First-principles data

Zr$_{3}$Pt$_{2}$CuInSn$_{2}$ (Imm2) by r²SCAN -> shear modulus 67 GPa, Young's modulus 172 GPa
Lu$_{3}$C$_{2}$ (C2/m) by r²SCAN -> volume per atom 18.4 Å³/atom
Ta$_{3}$MoS$_{8}$ (Cm) by r2SCAN+rVV10 -> formation energy per atom -1.15 eV atom⁻¹
Co$_{2}$Al$_{2}$Ge(02$\bar{2}$1) slab (P$\bar{3}$m1), spin-paired calculation by r²SCAN -> E$_{surf}$ 1.86 J/m^2
HfSi$_{2}$N$_{4}$ (R$\bar{3}$m) by r2SCAN+rVV10 -> volume per atom 10.9 Å³/atom
ramsdellite TiO2 (Pnma) by HSE06 -> theoretical E$_{gap}$ 4.14 eV; vs measured: TiO2 (anatase, I41/amd): band gap 3.2 eV
FeAlV2O8 (C2/m) by r2SCAN+U -> largest atomic magnetic moment 4.01 Bohr magnetons, J$_{s}$ 0.00 T, energy by which FM order is favored over the best competing order -6 meV per magnetic atom
Zr3W2Si3C (P63/mcm) by r²SCAN -> shear modulus 129 GPa, Young's modulus 319 GPa
Sc$_{3}$Hf$_{2}$Ge$_{3}$(10$\bar{1}$0) slab (P6$_{3}$/mcm) by r²SCAN (remark: on the Sc side of (10−10), C next to Sc, H to Hf and Sc) -> CH$_{4}$ dissociated-state energy with the fragments next to each other (r2SCAN meta-GGA) -1.48 eV
KNbTeO$_{6}$(111) slab (P4$_{1}$) by r²SCAN (remark: may be polar) -> E$_{surf}$ 1.07 J/m^2
LaZr$_{2}$N$_{4}$ (Pnma) by r²SCAN -> largest atomic magnetic moment 0.31 Bohr magnetons, J$_{s}$ 0.11 T, abs(P(E$_{F}$)) 51 %, energy by which FM order is favored over the best competing order 10 meV per magnetic atom
pyrochlore-type WO$_{3}$ by r²SCAN -> high-frequency dielectric constant ε$_{∞}$ (r2SCAN) 5.34; vs measured: WO3 (P21/c): electronic permittivity 5 (300 K)
Lu$_{6}$Sc$_{5}$AlO$_{18}$ (Cm) by r2SCAN0 -> magnetic moment 0.00 μ_B/atom
Al$_{2}$O$_{3}$(001) slab (C2/c) by PBEsol (remark: may be polar) -> E$_{surf}$ 1.62 J/m^2; vs measured: Al2O3 (phase not stated): mean surface energy 0.9 J/m²
Hg$_{2}$GeTe$_{4}$(001) slab (I$\bar{4}$) by r2SCAN+rVV10 (remark: may be polar) -> E$_{surf}$ 0.56 J/m^2
LaPr$_{2}$AlN$_{4}$ (Ima2) by r2SCAN+rVV10 -> volume per atom 16.5 Å³/atom
Sc$_{4}$Ru$_{7}$As$_{6}$(110) slab (Im$\bar{3}$m) by r²SCAN -> E$_{surf}$ 1.89 J/m^2
Hf$_{3}$Ge$_{4}$SbTe (Cmcm) by r²SCAN -> bulk modulus B 106 GPa
LiSr$_{3}$AlSb$_{2}$Se$_{2}$ (P2/m) by r²SCAN -> formation energy per atom -1.50 eV atom⁻¹
Ta29AsN50 (Amm2), no spin by r²SCAN -> density 9.80 g/cm³, cohesive energy per atom 7.11 eV atom⁻¹
Sr$_{2}$GaV$_{2}$O$_{9}$ (P2$_{1}$/m) by r2SCAN+U -> largest atomic magnetic moment 0.74 Bohr magnetons, J$_{s}$ 0.00 T, energy by which FM order is favored over the best competing order -2 meV per magnetic atom
Ti$_{5}$Si(21$\bar{3}$1) slab (R32) by r²SCAN -> E$_{surf}$ 2.20 J/m^2
Si$_{4}$O$_{7}$S$_{2}$ (C2/c) by r²SCAN -> volume per atom 16.4 Å³/atom
Cu$_{3}$NiTe$_{8}$ (R$\bar{3}$) by r²SCAN -> formation energy per atom -0.05 eV atom⁻¹
CaAu$_{3}$Ga$_{4}$(102) slab (P4/mmm) by r2SCAN+rVV10 -> work function φ 4.20 eV
Na$_{4}$Zn$_{3}$Se$_{5}$ (Pnma) by r²SCAN -> bulk modulus B 38 GPa
LaSc$_{7}$In$_{8}$F$_{48}$ (R$\bar{3}$) by PBEsol -> formation energy per atom -3.23 eV atom⁻¹
Y$_{7}$BeIr$_{16}$O$_{48}$ (P31m) by r²SCAN -> formation energy per atom -1.58 eV atom⁻¹
Cs$_{3}$Sr$_{2}$Ta$_{3}$O$_{10}$ (I4/mmm) by r2SCAN+rVV10 -> magnetic moment 0.00 μ_B/atom
MnRh$_{2}$ZnSb (I4/mmm) by r²SCAN -> density 9.08 g/cm³, energy above the lowest-energy combination of other phases 20 meV per atom, cohesive energy per atom 4.10 eV atom⁻¹, DOS at the Fermi level 0.30 per eV per atom
Tl2Ni3CoS6 (P-3m1) by r²SCAN -> magnetic moment 0.00 μ_B/atom
BaIrAs$_{2}$ (Cmcm) by r²SCAN -> formation energy per atom -0.84 eV atom⁻¹